First-principles data

r²SCAN+rVV10 gives cinnabar (HgS) a volume of 23.8 Å³ per atom. Measurements on it find a volume of 23.55 Å³/atom (diffraction).

MACE-MPA-0 (machine-learned potential) predicts that Cs4AgI3 (Cmmm) (at 4 GPa) (remark: doubtful: it relaxed to a cell whose proportions differ from the given one's by over 8%) has a volume of 44.3 Å³ per atom.

r²SCAN gives α-GeTe (R3m) (-0.8% biaxial strain in the (10-10) plane) a volume of 27.6 Å³ per atom. Measurements on unstrained GeTe (Fm-3m) find a volume of 27.16 Å³/atom (diffraction).

GGA-PBEsol gives hexagonal AlCu (P6/mmm, no. 191) (uniaxial [1-100] strain of -1.2%) a volume of 14.7 Å³ per atom. In experiments on unstrained AlCu (C2/m), the volume is 14.03 Å³/atom (diffraction).

PET-OMAD-S (machine-learned potential) gives cubic Li3SbS4 (P-43m, no. 215) a volume of 21.2 Å³ per atom.

HSE gives tetragonal SrAgF4 (I4/mcm, no. 140) a volume of 15.7 Å³ per atom.

GGA-PBEsol gives rhombohedral Ba4N2HI (R-3m, no. 166) a volume of 26.7 Å³ per atom.

GGA-PBEsol gives SrCaPt3Zn (R3m) a volume of 18.7 Å³ per atom.